First-principles data

When In₂B₂Al₃As₇ (R3m) is calculated with r2SCAN+rVV10, the computed band gap is 0.0 eV.

When Ba₅AuZn₄ (P4/mmm) (+1.5% uniaxial strain parallel to [100]) is calculated with r2SCAN meta-GGA, the computed band gap is 0.0 eV.

We ran DFT (PBEsol) on BaIrSnO6 (P312) and found that its computed band gap is 0.0 eV.

When C₇H₄Cl₂Se (P2₁/m) is calculated with HSE06+D3(BJ), the computed band gap is 1.9 eV.

We ran evGW@r2SCAN on arsenic(III) fluoride (AsF₃) (Ama2) and found that its computed band gap is 10.1 eV.

We ran rVV10 on C₂₂H₂₄S₂ (P1̄) (at 3 GPa) (remark: doubtful: the cell isn't fully relaxed) and found that its computed band gap is 2.2 eV.

We ran DFT (PBEsol) on Sr₂FeTaO₆ (P4/mmm) and found that its computed band gap is 0.0 eV. In the lab, Sr2FeTaO6 (alloy, Pnma) shows a band gap of 2.08 eV (nanostructure, diffuse reflectance).

We ran LDA+U on macedonite (PTO) ([110]–[001] shear strain: +0.75%) (remark: doubtful: the differences between the cells may be largely numerical noise or rounding) and found that its computed band gap is 2.2 eV.